| compound | symmetry | case | functional | remark | result | measured |
|---|---|---|---|---|---|---|
| SnBiSbSe4 | - | sheet | PBE | doubtful | ionization potential (IP) 5.5 eV | - |
| HfGeO4 | Cmmm | - | HSEsol | - | calculated min. direct gap 3.098 eV | - |
| SnCSi14 | P-42m, No. 111 | - | PBEsol | - | modulus of rigidity (Hill average) 57.18 GPa; E_Hill 143.3 GPa; elastic stiffness coefficient c11 157.4 GPa; elastic stiffness coefficient c12 67.91 GPa; elastic stiffness coefficient c13 66.87 GPa; elastic stiffness coefficient c33 151.8 GPa | - |
| InAlPCl | R3m, No. 160 | - | LDA | - | calculated min. direct gap 1.380 eV | - |
| rock salt NaH | - | [001] axis strained uniaxially by -1.2% | PET-OMat-S (machine-learned potential) | - | volume per atom 14 Å³/atom | unstrained NaH (Fm-3m): volume = 14.53 Å³/atom (diffraction) |
| GaInO3 | R3c, No. 161 | - | mBJ | - | average electron effective mass 0.29 m_0 | - |
| BaSrZr2O6 | Pmm2, No. 25 | (001) biaxial strain, ε_∥ = +1.5%, ε_⊥ = 0 | r2SCAN | doubtful | hole effective mass m_h* harmonically averaged over directions 1.421 m_0 | - |
| HgSiSb2 | R3m, No. 160 | under 4.5 GPa pressure | LDA | - | density of electronic states g(E) within roughly 0.2 eV on either side of the Fermi level 0.388 states/eV per atom | - |
| Rb5CuSe3 | P-62m, No. 189 | - | PBEsol | - | calculated band gap 0.4 eV | - |
| In4PAs2Sb | I-42m | - | PBE | - | calculated band gap 0.0 eV | - |
| ZrSnS4 | - | 2D slab | PBE | - | length of lattice vector a 3.678 Å; lattice parameter b 6.477 Å; average distance from each atom to its closest neighbor 2.571 Å; thickness d from the bottommost to the topmost atom 2.931 Å | - |
| FePtNi2 | P3m1, No. 156 | - | MACE-MPA-0 (machine-learned potential) | - | elastic stiffness coefficient c44 59.54 GPa; VRH Poisson's ratio 0.335; longitudinal wave velocity of the polycrystalline aggregate 4.935 km s⁻¹; transverse wave speed c_T in a polycrystalline solid 2.461 km s⁻¹; Debye temperature Θ_D from the average sound velocity 351.5 K | - |
| NaLiS2 | P3m1, No. 156 | (0001) biaxial strain, ε_∥ = +1.5%, ε_⊥ = 0 | HSE06@PBE | - | calculated band gap 2.3 eV | - |
| Zn2Cd4Se3Te3 | P3m1 | - | PET-OMAD-S (machine-learned potential) | - | formation energy per atom -0.5 eV/atom | - |
| InGaAsSb | R3m, No. 160 | - | B3LYP+D3(BJ) | - | calculated min. direct gap 0.678 eV | - |
| Ba2AlTaO6 | Fm-3m, No. 225 | - | LDA | doubtful: it includes the strain energy of another functional's geometry | formation energy per atom -3.5 eV/atom | - |
| Sr2AlTaO6 | P4/mmm, No. 123 | -0.75% (110) biaxial strain | PBEsol | - | E(ε) − E(0) 1.682 meV/atom; mean in-plane stress σ_∥ (positive = tensile) -2.748 GPa | - |
| In3AlGaN2Sb3 | Cm | - | BLYP | doubtful: it includes the strain energy of another functional's geometry | formation energy per atom 0.0 eV/atom | - |
| NaMnNO4 | Pnma, No. 62 | - | PBE+U | - | length of lattice vector a 8.694 Å; lattice parameter b 6.900 Å; c lattice constant 4.942 Å | - |
| SnSi2 | I4/mmm | -2.25% biaxial strain in the (110) plane | PBEsol | - | out-of-plane strain normal to (110) 0.729 % | - |
| Ge2Si3C3Sn2 | R3m, No. 160 | - | PET-OMat-S (machine-learned potential) | - | formation energy per atom 0.4 eV/atom | - |
| V4W4SnSi3 | P-43m, No. 215 | with the lattice vectors of V4Co4SnSi3 | PBE | - | net magnetization 0.3 μ_B/atom | - |
| WS2 | P6_3/mmc, No. 194 | -1.5% (0001) biaxial strain | PET-OMAD-S+D3(BJ) (machine-learned potential) | - | volume per atom 16 Å³/atom | unstrained WS2 (P63/mmc): volume = 17.68 Å³/atom (diffraction) |
| WVC2 | Pmm2 | -1.5% biaxial strain in the (100) plane | PET-MAD-S 1.6 (machine-learned potential) | - | volume per atom 10 Å³/atom | - |
| MnCo3 | R-3m, No. 166 | - | PBE | - | net magnetization 2.0 μ_B/atom | Co0.75Mn0.25 (alloy, Fm-3m): saturation moment per atom = 0.5 μB (magnetisation) |
| In2BAlN4 | I-4, No. 82 | +1% (001) biaxial strain | r2SCAN | - | E(ε) − E(0) 1.738 meV/atom; mean in-plane stress σ_∥ (positive = tensile) 2.460 GPa | - |
| PdNi3Sn2Si2 | Pm, No. 6 | -1.5% (001) biaxial strain | WC | - | density of electronic states g(E) within roughly 0.2 eV on either side of the Fermi level 0.490 states/eV per atom; E(ε) − E(0) 3.267 meV/atom; mean in-plane stress σ_∥ (positive = tensile) -2.029 GPa | - |
| Pb4Sn3Te7 | C2/m, No. 12 | [100] axis strained uniaxially by +2% | HSE06@PBE | - | calculated band gap 0.6 eV | - |
| TiMo2NbS8 | P3m1, No. 156 | [1-100] axis strained uniaxially by -3% | LDA (VWN) | - | density of electronic states g(E) within roughly 0.4 eV on either side of the Fermi level 0.297 states/eV per atom | - |
| Hf2TiO6 | P-3m1, No. 164 | under 10 GPa pressure | PBEsol | - | relative change in volume ΔV/V_0 -3.478 % | - |
| SnSSe | P6_3mc, No. 186 | - | rev-vdW-DF2 | - | density of electronic states g(E) within roughly 0.2 eV on either side of the Fermi level 0.434 states/eV per atom | - |
| CdSb | Pbca, No. 61 | - | r²SCAN+D4 | - | volume per atom 29 Å³/atom | volume = 28.46 Å³/atom (diffraction) |